Task: estimate the revPBE result for a sheet of GeCrTe3.
Answer: electron affinity (EA) 4.53 eV

Q: What does r2SCAN0 give for Rb<sub>2</sub>SnI<sub>6</sub> (rubidium hexaiodostannate(IV)) (#225)?
A: The calculated minimum direct band gap is 1.679 eV.

Q: What does rVV10 give for TaOBr<sub>3</sub> (tantalum(V) oxybromide) (#12) (remark: doubtful)?
A: The orientationally averaged effective hole mass (harmonic average) is 0.961 mₑ.

Q: What does HSE06@PBE give for Y<sub>2</sub>O<sub>3</sub> (yttrium(III) oxide) (#206) (in the unit cell of In<sub>2</sub>O<sub>3</sub>)?
A: The calculated minimum direct band gap is 6.320 eV.
Measurements on unstrained Y2O3 (Ia-3) find a band gap of 5.6 eV (approximate value).

Q: What does PBEsol give for forsterite (Mg2SiO4) (Pnma) (+1.5% uniaxial strain along [100])?
A: The calculated minimum direct band gap is 4.731 eV.
In experiments on unstrained Mg2SiO4 (forsterite, Pnma), the band gap is 8.7 eV (300 K, normal-incidence specular reflectance).

Q: What does PBE+U give for intermetallic Eu<sub>2</sub>NiIn<sub>8</sub> (#123)?
A: The unit-cell edge length a is 4.706 Å and the cell parameter along the c axis is 12.54 Å.

Q: What does r²SCAN give for TaW<sub>3</sub>S<sub>2</sub>Se<sub>6</sub> (#6) (+1.5% [001] uniaxial strain, lateral dimensions fixed)?
A: The density of states within about 0.4 eV of the Fermi energy is 0.236 states/eV per atom.

Task: estimate the PET-OMat-S (machine-learned potential) result for Cs<sub>4</sub>TiGeCl<sub>12</sub> (#166).
Answer: volume 33.0 Å^3/atom

Q: What does PBE give for InGa2Al2Sb5 (Cm)?
A: The minimum first-shell coordination distance d<sub>min</sub> of Ga is 2.691 Å and the maximum distance from Ga to its first-shell neighbors is 2.709 Å.

Q: What does PBE+D3(BJ) give for ScBP<sub>2</sub> (#164) (-1.5% [0001] uniaxial strain)?
A: The unit-cell edge length a is 3.228 Å, the cell parameter along the c axis is 12.16 Å, the ρ<sub>calc</sub> is 3.563 g/cm^3, the mean nearest-neighbour (NN) spacing is 2.145 Å, the minimum first-shell coordination distance d<sub>min</sub> of Sc is 2.522 Å and the maximum distance from Sc to its first-shell neighbors is 2.712 Å.

Q: What does HSE06@PBE give for tetragonal BiOBr (P4/nmm)?
A: The calculated electronic band gap is 3.07 eV.
As measured, it has a band gap of 2.87 eV.

Task: estimate the r²SCAN result for TiPtSiGe (Pmn21) (+1% uniaxial strain along [100]) (remark: doubtful: the average over energy may be far from the value at the Fermi level itself, and can even change the other way).
Answer: density of states within about 0.2 eV of the Fermi energy 0.355 states/eV per atom

Task: estimate the SevenNet-0 (machine-learned potential) result for Ba<sub>3</sub>Ca<sub>3</sub>InBiO<sub>2</sub> (#115).
Answer: lowest ω<sub>opt</sub>(Γ) (< 0 if imaginary) -45.52 cm⁻¹

Q: What does LDA give for a sheet of VTe2?
A: The maximum spin magnetic moment on a single atom is 0.439 μB.

Q: What does PBEsol give for hcp gadolinium metal?
A: The volume is 31.3 Å^3/atom.
In the lab, Gd (P63/mmc) shows a volume of 33.10 Å³/atom (diffraction).

Q: What does GFN1-xTB (tight binding) give for the gallium aluminum arsenide Ga<sub>2</sub>AlAs<sub>3</sub> (#156)?
A: The volume is 23.2 Å^3/atom.